Computed values

orthorhombic CsPbBr3 in Pnma (+1.6% uniaxial strain along [001]) was studied in r2SCAN meta-GGA, where its a equals 9.789 Å, its unit-cell parameter b equals 4.600 Å, its c-axis length equals 17.21 Å, its crystal density equals 4.969 g/cm³, its mean nearest-neighbour distance equals 3.117 Å and its shortest Br–X distance (X in the first shell) equals 2.870 Å. As measured, CsPbBr3 (perovskite, Pnma) has a = 5.874 Å (on the paper's own axes). As measured, unstrained CsPbBr3 (orthorhombic, Pnma) has a density of 4.86 g/cm³.

C38-type AlMnGe was studied in r2SCAN meta-GGA, where its a equals 3.859 Å, its c-axis length equals 5.978 Å, its crystal density equals 5.767 g/cm³, its mean nearest-neighbour distance equals 2.521 Å, its shortest Al–X distance (X in the first shell) equals 2.501 Å and its largest Al–ligand distance in the first coordination shell equals 2.731 Å. Measurements on AlMnGe (P4/nmm) find a = 3.914, c = 5.933 Å (Cu2Sb type) and a density of 5.65 g/cm³ (tetragonal).

Within r2SCAN meta-GGA, GaIn2Au in R3m is found to have an a of 4.491 Å, a c-axis length of 16.08 Å, a crystal density of 8.802 g/cm³ and a mean nearest-neighbour distance of 2.769 Å.

PtSi4C4Sn in P3m1 (+1.5% equibiaxial strain in (11-20)) was studied in r2SCAN meta-GGA, where its a equals 3.215 Å, its c-axis length equals 14.71 Å, its crystal density equals 6.047 g/cm³, its mean nearest-neighbour distance equals 1.950 Å, its shortest C–X distance (X in the first shell) equals 1.854 Å and its largest C–ligand distance in the first coordination shell equals 1.974 Å.

SnSrO3 in Cmcm (+0.8% axial strain in the [100] direction) was studied in r2SCAN meta-GGA, where its a equals 3.213 Å, its unit-cell parameter b equals 10.76 Å, its c-axis length equals 7.702 Å, its crystal density equals 6.347 g/cm³, its mean nearest-neighbour distance equals 2.172 Å and its shortest Sr–X distance (X in the first shell) equals 2.493 Å. As measured, unstrained SnSrO3 (orthorhombic, Pnma) has a density of 6.56 g/cm³ (powder, X-ray density).

CoAlSi in P21/m (at 6 GPa) was studied in r2SCAN meta-GGA, where its a equals 4.499 Å, its unit-cell parameter b equals 3.806 Å, its c-axis length equals 4.780 Å, its crystal density equals 4.886 g/cm³, its mean nearest-neighbour distance equals 2.279 Å and its shortest Si–X distance (X in the first shell) equals 2.230 Å.

Within r2SCAN meta-GGA, AlGa3B3N7 in R3m (at 8 GPa) is found to have an a of 2.893 Å, a c-axis length of 50.10 Å, a crystal density of 5.030 g/cm³, a mean nearest-neighbour distance of 1.671 Å, a shortest Al–X distance (X in the first shell) of 1.814 Å and a largest Al–ligand distance in the first coordination shell of 1.818 Å.

K2NiF4-type ZrBa2O4 was studied in r2SCAN meta-GGA, where its a equals 4.196 Å, its c-axis length equals 13.47 Å, its crystal density equals 6.019 g/cm³, its mean nearest-neighbour distance equals 2.256 Å, its shortest Zr–X distance (X in the first shell) equals 2.098 Å and its largest Zr–ligand distance in the first coordination shell equals 2.118 Å. As measured, ZrBa2O4 (I4/mmm) has a = 4.205, c = 13.587 Å (diffraction).

cubic TiBaO3 in Pm-3m was studied in HSE06 hybrid DFT, where its a equals 3.977 Å, its crystal density equals 6.156 g/cm³, its mean nearest-neighbour distance equals 2.153 Å and its avg. distance from Ti to its 6 NNs equals 1.988 Å. As measured, TiBaO3 (Pm-3m) has a = 3.98 Å (E2_1 (perovskite type), listed as cubic, diffraction) and a density of 6.02 g/cm³ (cubic).

Al2Ag2Se2TeS in P1 (at 4 GPa) was studied in r2SCAN meta-GGA, where its a equals 5.776 Å, its unit-cell parameter b equals 6.093 Å, its c-axis length equals 6.717 Å, its crystal density equals 5.227 g/cm³, its mean nearest-neighbour distance equals 2.378 Å and its shortest S–X distance (X in the first shell) equals 2.245 Å.

Within HSE06+D3, BeS in P-3m1 (-1% equibiaxial strain in (0001)) is found to have an a of 3.409 Å, a c-axis length of 6.161 Å, a crystal density of 2.200 g/cm³, a mean nearest-neighbour distance of 2.061 Å, a shortest Be–X distance (X in the first shell) of 2.061 Å and a largest Be–ligand distance in the first coordination shell of 2.184 Å. Measurements on unstrained BeS (ZnS type, F-43m) find a density of 2.36 g/cm³.

Within r2SCAN meta-GGA, RuIrGa2 in P4/mmm is found to have an a of 4.250 Å, a c-axis length of 3.022 Å, a crystal density of 13.16 g/cm³ and a mean nearest-neighbour distance of 2.607 Å.

Within HSE06 hybrid DFT, IrCdRbCl6 in P312 is found to have an a of 6.571 Å, a c-axis length of 7.304 Å, a crystal density of 3.665 g/cm³, a mean nearest-neighbour distance of 2.490 Å and an avg. distance from Cl to its 2 NNs of 2.498 Å.

Within r2SCAN meta-GGA, ScGa5InSb7 in R3m is found to have an a of 4.408 Å, a c-axis length of 76.67 Å, a crystal density of 5.254 g/cm³ and a mean nearest-neighbour distance of 2.690 Å.

Within r2SCAN meta-GGA, La4S2TeSeH4 in C2/m (-0.75% biaxial strain in the (010) plane) is found to have an a of 17.48 Å, a unit-cell parameter b of 4.138 Å, a c-axis length of 7.096 Å, a crystal density of 5.876 g/cm³, a mean nearest-neighbour distance of 2.599 Å and a shortest S–X distance (X in the first shell) of 2.982 Å.

NbTlOBr4 in C2 (at 1 GPa) was studied in r²SCAN+rVV10, where its a equals 12.75 Å, its unit-cell parameter b equals 3.944 Å, its c-axis length equals 7.574 Å, its crystal density equals 5.798 g/cm³, its mean nearest-neighbour distance equals 2.432 Å and its shortest Nb–X distance (X in the first shell) equals 1.772 Å. Experiment gives NbTlOBr4 (C2) a = 13.049, b = 4.027, c = 7.706 Å (crystal structure determination, on the paper's own axes).

GaCdPSe in R3m was studied in HSE06 hybrid DFT, where its a equals 4.025 Å, its c-axis length equals 20.65 Å, its crystal density equals 5.023 g/cm³, its mean nearest-neighbour distance equals 2.458 Å and its avg. distance from Ga to its 4 NNs equals 2.431 Å.

Cu2GeS2Te in Imm2 (-1% axial strain in the [010] direction) was studied in r2SCAN meta-GGA, where its a equals 3.938 Å, its unit-cell parameter b equals 11.35 Å, its c-axis length equals 5.575 Å, its crystal density equals 5.218 g/cm³, its mean nearest-neighbour distance equals 2.318 Å and its shortest Te–X distance (X in the first shell) equals 2.602 Å.

Within rVV10, SeOF2 in P1 (at 1 GPa) is found to have an a of 3.683 Å, a unit-cell parameter b of 4.392 Å, a c-axis length of 4.676 Å, a crystal density of 3.532 g/cm³, a mean nearest-neighbour distance of 1.721 Å and a shortest O–X distance (X in the first shell) of 1.618 Å.

Within r2SCAN meta-GGA, Nb2W2CN3 in Pm is found to have an a of 5.706 Å, a unit-cell parameter b of 2.923 Å, a c-axis length of 5.817 Å, a crystal density of 11.92 g/cm³, a mean nearest-neighbour distance of 2.181 Å and a lattice angle β of the conventional cell of 119.3 deg.

Ga2Zn3Se6 in R3 (+1% axial strain in the [0001] direction) was studied in r2SCAN meta-GGA, where its a equals 6.853 Å, its c-axis length equals 19.55 Å, its crystal density equals 5.071 g/cm³, its mean nearest-neighbour distance equals 2.411 Å, its shortest Se–X distance (X in the first shell) equals 2.372 Å and its largest Se–ligand distance in the first coordination shell equals 2.518 Å.

Within DFT (PBEsol), Al2InP3 in Imm2 (+1.2% equibiaxial strain in (001)) is found to have an a of 4.003 Å, a unit-cell parameter b of 12.01 Å, a c-axis length of 5.526 Å, a crystal density of 3.273 g/cm³, a mean nearest-neighbour distance of 2.397 Å and a shortest In–X distance (X in the first shell) of 2.526 Å.

Within r²SCAN+D3(BJ), Ti3S3Se2Te in R3 (+3.6% uniaxial strain along [0001]) is found to have an a of 6.054 Å, a c-axis length of 18.88 Å, a crystal density of 4.367 g/cm³, a mean nearest-neighbour distance of 2.476 Å, a shortest Ti–X distance (X in the first shell) of 2.395 Å and a largest Ti–ligand distance in the first coordination shell of 2.778 Å.

Within r2SCAN meta-GGA, Al3CuNiCo in P3m1 is found to have an a of 4.061 Å, a c-axis length of 5.018 Å, a crystal density of 6.074 g/cm³, a mean nearest-neighbour distance of 2.455 Å, a shortest Co–X distance (X in the first shell) of 2.471 Å and a largest Co–ligand distance in the first coordination shell of 2.862 Å.